Within PET-OMat-S (machine-learned potential), hexagonal titanium(IV) carbide (TiC) (P63/mmc) ((10-10) in-plane biaxial strain of +2%) is found to have an elastic strain energy of 8.399 meV atom⁻¹ and a half-trace of the in-plane stress tensor (compression negative) of 5.505 GPa. Within PBE+U, Cs2MnCo2O4 (Cc) is found to have a net magnetic moment μ of 0.00 μB/atom. Ni5CuAl6 (Cmmm) was studied in MACE-MPA-0 (machine-learned potential) (remark: without LO-TO splitting), where its highest-frequency Γ mode without LO–TO splitting equals 344 cm⁻¹. Within DFT-PBEsol, tetragonal TaO2H (P4/mmm) is found to have a theoretical min. direct gap of 1.360 eV. trigonal ZrSn3S3Se5 (P3m1) was studied in rev-vdW-DF2, where its average electron effective mass equals 0.43 m_e. Within DFT-PBEsol, rhombohedral Cd2SSe (R-3m) (remark: doubtful) is found to have a density of states within about 0.2 eV of the Fermi energy of 0.127 states/eV per atom. hexagonal HfSiC2 (P63mc) was studied in DFT-PBEsol (remark: doubtful), where its formation energy from the elements equals 0.01 eV atom⁻¹. Sc2Ge2Se5 (P-3m1) was studied in DFT (LDA), where its mean atomic volume equals 22.0 A^3/atom. trigonal lithium metathioborate (LiBS2) (P3m1) (uniaxially strained by +2% along [0001]) was studied in DFT (LDA), where its length of lattice vector a equals 3.280 angstrom, its lattice parameter c equals 6.249 angstrom, its D_calc equals 2.335 g/cm3, its average distance from each atom to its closest neighbor equals 1.952 angstrom, its shortest B–neighbor distance in the first coordination shell equals 1.757 angstrom and its maximum distance from B to its first-shell neighbors equals 1.757 angstrom. Within DFT-PBEsol, PdAg3Cu2Sn2 (Pm) (-0.5% biaxial strain in the (100) plane) is found to have a length of lattice vector a of 4.936 angstrom, a cell parameter along the b axis of 4.523 angstrom, a lattice parameter c of 5.833 angstrom, a D_calc of 10.13 g/cm3, an average distance from each atom to its closest neighbor of 2.748 angstrom and a shortest Pd–neighbor distance in the first coordination shell of 2.708 angstrom. Within PET-OMAD-S (machine-learned potential), orthorhombic cobalt digermanide (CoGe2) (Cmce) (at 2 GPa) is found to have a mean atomic volume of 13.8 A^3/atom. tetragonal BaPbZrNbO6 (P42/mmc) was studied in MACE-MPA-0 (machine-learned potential), where its formation energy from the elements equals -2.72 eV atom⁻¹. Within DFT-PBE, rhombohedral H2HfWO6 (R-3) is found to have an average electron effective mass of 0.65 m_e. Within DFT-PBE, α-quartz silicon(IV) oxide (P3121) (ε_biax = -1.5% in the (0001) plane, all other strains zero) is found to have a theoretical min. direct gap of 5.961 eV. Measurements on unstrained SiO2 (P42/mnm) find an optical gap of 8.75 eV (single crystal, 290 K, optical absorption threshold). tetragonal RuCoSn8 (I-4c2) was studied in SevenNet-0 (machine-learned potential), where its G_Hill equals 13.28 GPa, its VRH Young's modulus equals 37.32 GPa, its C11 equals 90.07 GPa, its C12 equals 63.50 GPa, its C13 equals 50.22 GPa and its C33 equals 83.18 GPa. tetragonal RuCuHg2 (P4/mmm) was studied in BLYP, where its density of states within about 0.2 eV of the Fermi energy equals 0.758 states/eV per atom, its avg. Fermi velocity vF equals 3.865 10⁵ m/s, its electron spin polarization in an energy window around EF equals -46.46 % and its largest local magnetic moment (spin contribution) equals 0.969 Bohr magnetons. Within DFT-PBEsol, rhombohedral Li6SbBi (R-3m) (ε_biax = +1% in the (0001) plane, all other strains zero) is found to have a wavenumber of the lowest-lying optical phonon at the Brillouin zone centre (negative if imaginary) of 55.36 cm⁻¹. tetragonal MoSn2 (I4/mmm) was studied in MACE-MPA-0 (machine-learned potential), where its C44 equals 58.75 GPa, its ν (Hill average) equals 0.316, its aggregate compressional wave velocity VP equals 4.076 km s⁻¹, its isotropic aggregate VS equals 2.115 km s⁻¹ and its Debye temperature from elastic constants equals 261.6 K. monoclinic CdMnS2 (Cm) was studied in DFT-PBE, where its average electron effective mass equals 0.09 m_e. trigonal GaAlN2 (P3m1) ((0001) in-plane biaxial strain of -1.5%) was studied in DFT-PBE, where its mean atomic volume equals 11.0 A^3/atom. Within DFT-r2SCAN, hexagonal GaSc5N6 (P-6m2) (+3% axial strain along [0001] at fixed cross-section) is found to have an average distance from each atom to its closest neighbor of 2.125 angstrom, a shortest N–neighbor distance in the first coordination shell of 2.125 angstrom and a maximum distance from N to its first-shell neighbors of 2.347 angstrom. trigonal Ga3Al3P5Sb (P3m1) was studied in GFN1-xTB (tight binding), where its C44 equals 26.19 GPa. Within MACE-MPA-0 (machine-learned potential), trigonal LaMn2SbBi (P3m1) is found to have a bulk modulus B0 of 47 GPa. rock-salt aluminium arsenide was studied in DFT (LDA), where its density of states within about 0.2 eV of the Fermi energy equals 0.406 states/eV per atom and its avg. Fermi velocity vF equals 7.494 10⁵ m/s. Within PW91, cubic CuAlCr4S8 (F-43m) ((111) in-plane biaxial strain of +2%) is found to have a largest local magnetic moment (spin contribution) of 2.708 Bohr magnetons. In the lab, unstrained CuAlCr4S8 (F-43m) shows an ordered moment of 2.2 μB (for Cr, 2 K, powder neutron diffraction). Within PBE+U, BiMn2CoO6 (Cmc21) is found to have a largest local magnetic moment (spin contribution) of 3.820 Bohr magnetons. orthorhombic Mg2SnTiO6 (Pmm2) was studied in DFT-PBE, where its theoretical min. direct gap equals 2.264 eV. Within DFT-PBEsol, rhombohedral PtPd3Si4 (R3) is found to have a mean atomic volume of 14.2 A^3/atom. LiGaO2 (P4/mmm) (+1.6% uniaxial strain along [001], other dimensions held) was studied in SevenNet-l3i5+D3(BJ) (machine-learned potential), where its elastic strain energy equals 3.124 meV atom⁻¹ and its uniaxial stress σ (positive in tension) equals 7.259 GPa. monoclinic Ti3GeO8 (P2/m) was studied in MACE-MPA-0 (machine-learned potential), where its formation energy from the elements equals -2.83 eV atom⁻¹. Within DFT (LDA), orthorhombic CsRbAu2O4 (Amm2) (remark: doubtful: it relaxed to a cell whose proportions differ from the given one's by over 8%) is found to have a formation energy from the elements of -1.05 eV atom⁻¹. trigonal W2Mo2S7Se (P3m1) ((0001) in-plane biaxial strain of +2%) was studied in HSE06@PBE, where its theoretical energy band gap equals 0.74 eV.